MgZr [#129], (101) surface plane, 8.7 Å thick film; DFT-PBEsol; density of states within about 0.2 eV of the Fermi energy: 1.044 states/eV per atom
orthorhombic perovskite zinc metagermanate, Cd-on-Zn substitution, on 1 of 8 sublattice sites; SevenNet-l3i5 (machine-learned potential); substitution energy E_sub: 0.89 eV
SrCaAuO2Cl [#10]; DFT (LDA) (remark: doubtful: it includes the strain energy of another functional's geometry); ΔE_mix vs. R-3m Ca2AuO2Cl and R-3m Sr2AuO2Cl: 9.342 meV per atom
Ag2TeI6 [P-31m], sheet, 4 layers; HSE06+D3; ionization energy: 6.46 eV
Y3Rh2AgIn3 [#157], neutral antisite Rh on the Y sublattice, 27-atom supercell; hybrid DFT (HSE06); density of states within about 0.4 eV of the Fermi energy: 0.454 states/eV per atom
Cd3HgSe4 [#31], (010) surface plane, 14.9 Å thick film; Stillinger-Weber (force field); E_surf: 0.57 J/m²
NaAg2AlF6 [#148], neutral Li interstitial defect, 30-atom supercell; DFT (r2SCAN); maximum host-atom displacement Δr_max: 0.571 Å
β-MoNi4; DFT-PBEsol; formation energy: -0.11 eV/atom
Ta5W3 [#155]; vdW-DF-cx (remark: doubtful: it includes the strain energy of another functional's geometry); enthalpy of mixing ΔH_mix with respect to pure Pm-3n tantalum and Pm-3n tungsten: 7.808 meV per atom
RbAuS2O8 [#2]; r²SCAN+D4 (remark: doubtful); calculated largest gap near EF: 3.105 eV
MgSc2Fe [#123], (110) surface plane, 11.0 Å thick film; HSEsol (remark: doubtful: it includes the strain energy of another functional's geometry); E_surf: 1.81 J/m²
SbS2 [#12], isolated sheet, 2-layer-thick film; DFT (LDA); calculated Eg (direct): 1.710 eV
Ti4Zn2Al3Ga3 [#8]; DFT (r2SCAN); average nearest-neighbor distance around Al (CN = 12): 2.794 Å; average nearest-neighbor distance around Ga (CN = 12): 2.789 Å
NiSb7Te6 [#1], middle dopant pair; DFT-PBEsol (remark: doubtful); pair interaction energy E_int (negative values indicate attraction): -0.436 eV
Fr2BiF6, slab cut parallel to the (10-11) plane, ca. 8 Å thick, in the ordered crystal's own setting, outermost F sites occupied by Br; hybrid DFT (HSE06); calculated Eg: 0.00 eV
α-lead(II) oxide [#129], Mo-on-Pb substitution, on 1 of 16 sublattice sites; rVV10 (remark: doubtful: the moment doesn't fit the electron count, so bands are partly filled on this k-mesh); total spin magnetic moment of the cell: 1.852 μB; largest local spin magnetic moment μ_spin: 0.874 μB
Cd4HgS4Te [#8]; DFT (LDA) (remark: doubtful: it includes the strain energy of another functional's geometry); formation energy: -0.52 eV/atom
Sn4GeTe5 [#79], (100) surface plane, 19.7 Å thick film; hybrid DFT (HSE06); mean NN distance: 2.908 Å; film thickness measured between the outermost atomic centers: 19.01 Å; minimum atomic pair distance r_min: 2.752 Å
AgSn2Bi [P21/m]; WC; mean atomic volume: 25.7 Å3/atom
tetragonal zircon bismuth vanadate, Ti-on-vanadium substitution, on 1 of 6 sublattice sites; DFT (r2SCAN); calculated largest gap near EF: 2.510 eV; calculated E_gap (HOMO-LUMO): 0.000 eV
MgB7 (magnesium heptaboride) [#12], Te-on-Mg substitution (12-fold site), on 1 of 8 sublattice sites; HISS (remark: doubtful); calculated largest gap near EF: 0.310 eV; calculated E_gap (HOMO-LUMO): 0.164 eV; vs experiment: undoped MgB7 (Imma): band gap = 1.9 eV (single crystal, UV-vis spectroscopy)
Pd3Au4Cu [C2/m], neutral Pd vacancy (next to 8 Au and 4 Pd), 32-atom cell; HISS (remark: doubtful: the average over energy may be far from the value at the Fermi level itself, and can even change the other way); density of states within about 0.4 eV of the Fermi energy: 0.225 states/eV per atom
Ga4Al3As7 [#44]; DFT (LDA); calculated largest gap near EF: 0.848 eV; calculated E_gap (HOMO-LUMO): 0.848 eV
Sc4Ir3Ag [R-3m], (11-20) surface, 11.4 Å film; DFT-PBEsol; density of states within about 0.2 eV of the Fermi energy: 0.556 states/eV per atom
BaPtN [#131], Pb-on-Pt substitution, on 1 of 8 sublattice sites; DFT-PBEsol; substitution energy E_sub: 3.11 eV
NbRuCu [I4mm], (110) surface, 6.8 Å film; hybrid DFT (HSE06); density of states within about 0.2 eV of the Fermi energy: 0.491 states/eV per atom
Ti2WSi2, slab cut parallel to the (101) plane, ~11 Å thick, indexed on the ordered crystal's axes; DFT (r2SCAN); work function: 3.97 eV
YInS3 [#8]; HSE06+D3; lattice parameter a: 6.929 Å; lattice parameter b: 3.998 Å; unit cell dimension c: 9.214 Å; calculated density: 3.902 g/cm^3; mean NN distance: 2.517 Å; mean shortest distance from S to any other atom: 2.516 Å
CoAl3 [#194]; MEAM (force field); elastic stiffness constant C44: 35.22 GPa; VRH Poisson's ratio: 0.328; polycrystalline longitudinal sound velocity: 6.282 km/s; polycrystalline shear wave velocity: 3.180 km/s; Debye temperature ΘD from the average sound velocity: 435.3 K
HfSnS2 [R-3m], neutral Sn vacancy, 36-atom cell; hybrid DFT (HSE06); density of states within about 0.4 eV of the Fermi energy: 0.351 states/eV per atom
La2Au3AgAl4 [#115], neutral antisite Ag on the Au sublattice (5-fold site), 30-atom supercell; r²SCAN+SOC; density of states within about 0.4 eV of the Fermi energy: 0.500 states/eV per atom
Sc5IrIn4 [P4/mmm], (110) surface, 8.9 Å film; DFT-PBEsol (remark: doubtful); density of states within about 0.2 eV of the Fermi energy: 0.852 states/eV per atom